Computed values

formula	symmetry	system	method	remark	result	lab value
Cd4 S3 Se1	P3m1, no. 156	at 3 GPa	DFT (PBEsol)	-	lattice constant a 4.109 Å; lattice constant c 13.42 Å; density 5.287 g/cm³; mean distance to the nearest neighbour 2.503 Å; mean distance from the Cd site to its 4 nearest neighbours 2.517 Å	-
zinc-blende SiGe	-	+1.5% biaxial strain in the (001) plane	PET-MAD-S 1.6 (machine-learned potential)	-	lowest optical phonon at the zone centre (negative if imaginary) 403.5 cm⁻¹	-
Mg1 O6 Si2 Zn1	R3, no. 146	at 6 GPa	HSE06@PBE	-	calculated smallest direct gap 7.139 eV	-
rorisite (CaFCl)	P4/nmm, no. 129	-	rev-vdW-DF2	-	calculated smallest direct gap 5.594 eV	-
Al1 Cu1 Ti2	Pmmm, no. 47	-	DFT (PBE)	-	longitudinal speed of sound in a polycrystal 6.105 km/s; transverse speed of sound in a polycrystal 3.244 km/s; elastic Debye temperature 435.0 K	-
TiO2-II	Pbcn	-	PET-OMat-S (machine-learned potential)	-	volume 10.5 Å³ per atom	TiO2 (P42/mnm): volume = 10.40 Å³/atom (diffraction)
Cu2 Se4 Sn1 Zn1	Fmm2, no. 42	-	PET-OMat-S (machine-learned potential)	-	volume 23.9 Å³ per atom	Cu2 Se4 Sn1 Zn1 (I-42m): volume = 22.93 Å³/atom (diffraction)
As1 I3	R-3, no. 148	at 1.5 GPa	r²SCAN+D3(BJ)	doubtful	mean electron mass 0.46 electron masses	-
N4 Si2 Zr1	R3m, no. 160	on the lattice of GeSi2N4	GFN1-xTB (tight binding)	-	calculated smallest direct gap 1.226 eV	-
Si8 Ta3 W1	Immm, no. 71	-	DFT (PBE)	-	volume 14.5 Å³ per atom	-
rhombohedral LaAlO3	R-3c	-	DFT (PBE)	-	energy of formation -3.27 eV per atom	formation enthalpy = -1801.6 kJ/mol (perovskite, 298 K)
O6 P1 Pb2 Ta1	Amm2, no. 38	-	DFT (PBEsol)	-	density 8.463 g/cm³; mean distance to the nearest neighbour 1.894 Å; lattice constant a 8.161 Å; lattice constant b 5.758 Å; lattice constant c 6.032 Å; mean distance from the P site to its 6 nearest neighbours 2.130 Å	-